Calculated properties

[rev-vdW-DF2] Hf3S4Se2 (P-3m1, No. 164): mean atomic volume = 23 A^3/atom
[DFT-PBEsol] SnSiO4 (P-421m, No. 113): crystal density = 5.888 g/cm^3, nearest-neighbor distance averaged over all atoms = 1.835 Å, a-axis lattice constant = 4.474 Å, unit cell dimension c = 5.940 Å, average distance from the Sn site to its 6 nearest neighbors = 2.043 Å
[PET-OMat-S (machine-learned potential)] L12 Fe3Pt (Pm-3m, No. 221): mean atomic volume = 13 A^3/atom [measured: volume = 12.97 Å³/atom (diffraction)]
[DFT-PBE] alpha-Si3N4, (0001)-plane biaxial strain: +1.2%: strain along the (0001) plane normal = -0.620 %
[DFT-PBE] AlGa2P2As (Imm2, No. 44): lowest zone-center optical phonon frequency (negative if imaginary) = 84.14 1/cm
[B3LYP] ZrTiS4 (P21/m, No. 11): calculated Eg = 1.9 eV
[PBE+D3(BJ)] SnGeO4 (I-4m2, No. 119), +2.4% [001] uniaxial strain, lateral dimensions fixed: E_strain = 4.421 meV/atom, longitudinal stress in uniaxial tension (+) or compression (−) = 4.613 GPa
[DFT-PBE] Al3SbAs2 (P3m1): mean atomic volume = 26 A^3/atom
[PET-OMat-S (machine-learned potential)] Sn2Si6CGe7 (P3m1, No. 156): formation energy per atom = 0.2 eV/atom
[DFT-PBE] HfPtSi2 (Pmn21, No. 31), (100)-plane biaxial strain: +3%: largest Si–ligand distance in the first coordination shell = 3.227 Å, strain along the (100) plane normal = -2.855 %
[DFT-HSE06] WMo2Si6 (C222, No. 21) (remark: doubtful: the step to a band edge, which was taken from another method's bands, may not hold here): calculated minimum direct energy gap = 1.069 eV
[DFT-HSE06] SnF2Br2 (Cmmm, No. 65), (010)-plane biaxial strain: +2.4%: calculated Eg = 2.6 eV
[PET-OMat-S (machine-learned potential)] InGaPAs (Cm, No. 8): mean atomic volume = 25 A^3/atom
[GFN1-xTB (tight binding)] SiGe (R-3m, No. 166), (0001)-plane biaxial strain: +2% (remark: without LO-TO splitting): top zone-centre optical mode = 399 1/cm [measured: Si0.5Ge0.5 (diamond-type random alloy, Fd-3m): highest zone-centre phonon = 490 cm⁻¹ (film, 300 K, Raman scattering)]
[DFT-PBEsol] TiSi2O6 (C222), at 3 GPa: mean atomic volume = 15 A^3/atom
[PBE+D3(BJ)] AsSbSeTe2 (Cm, No. 8): mean atomic volume = 27 A^3/atom
[DFT-HSE06] GaAlSb2 (Cm, No. 8): calculated Eg = 1.1 eV
[GLLB-SC] Be3Zn3S4Se2 (Cm), +1% uniaxial strain along [001]: hole effective mass (harmonic mean over directions) = 0.458 mₑ
[DFT-r2SCAN] zinc-blende ScN: B0 = 148 GPa [measured: ScN (Fm-3m): bulk modulus = 221 GPa (powder, synchrotron XRD in a diamond anvil cell to 53.9 GPa)]
[DFT-PBEsol] Li2PtGa (F-43m, No. 216): a-axis lattice constant = 6.015 Å, crystal density = 8.504 g/cm^3, nearest-neighbor distance averaged over all atoms = 2.605 Å, minimum distance from Pt to its nearest neighbors = 2.605 Å, largest Pt–ligand distance in the first coordination shell = 2.605 Å [measured: a = 6.069 Å (diffraction)]
[PET-OMat-S (machine-learned potential)] low-temperature phase MnBi (remark: doubtful: it relaxed to a cell whose proportions differ from the given one's by over 8%): mean atomic volume = 23 A^3/atom [measured: volume = 24.50 Å³/atom (diffraction)]
[DFT-PBEsol] Fe2Nb (P63/mmc), on the lattice of Fe2Mo (remark: doubtful: the average over energy may be far from the value at the Fermi level itself, and can even change the other way): spin polarisation in the vicinity of the Fermi level = 0.78 %
[DFT-PBE] HfVN2 (P-6m2), +2.4% biaxial strain in the (0001) plane: lowest zone-center optical phonon frequency (negative if imaginary) = 126.8 1/cm
[DFT-PBE] WO3 (P4/nmm), -3% biaxial strain in the (110) plane: strain along the (110) plane normal = 0.471 %
[DFT (LDA)] InGa2PAs2 (I-4m2, No. 119): formation energy per atom = -0.3 eV/atom
[revTPSS] Ti (Im-3m) (remark: doubtful: the cell is unstable against strain in DFT): elastic stiffness constant C11 = 99.06 GPa, elastic stiffness constant C12 = 124.6 GPa, elastic stiffness constant C44 = 45.81 GPa
[DFT-PBE] TaNbN2 (C2), -1% biaxial strain in the (010) plane: largest Ta–ligand distance in the first coordination shell = 2.168 Å, strain along the (010) plane normal = 0.702 %
[r2SCAN+D3(BJ)-ATM] In5PAs4 (I-4): conduction-band effective mass = 0.02 mₑ
[DFT-PBEsol] cubic ZrOS: hole effective mass (harmonic mean over directions) = 0.626 mₑ
[DFT-PBE] Ge2N2O (Cmc21, No. 36): ω_max(Γ) of the simulation cell = 856.3 1/cm
[DFT-PBE] AuSbSeTe (P3m1, No. 156), in the AgSbSeTe lattice: nearest-neighbor distance averaged over all atoms = 2.942 Å, average distance from the Au site to its 8 nearest neighbors = 3.069 Å
[DFT-PBEsol] Li4SiO4 (Cmcm, No. 63): lowest zone-center optical phonon frequency (negative if imaginary) = 94.45 1/cm, relative permittivity εr (electronic contribution, averaged over directions) = 2.779, zero-frequency electronic refractive index (directional average) = 1.667 [measured: Li4SiO4 (orthorhombic): refractive index = 1.6 (at 589 nm, single value)]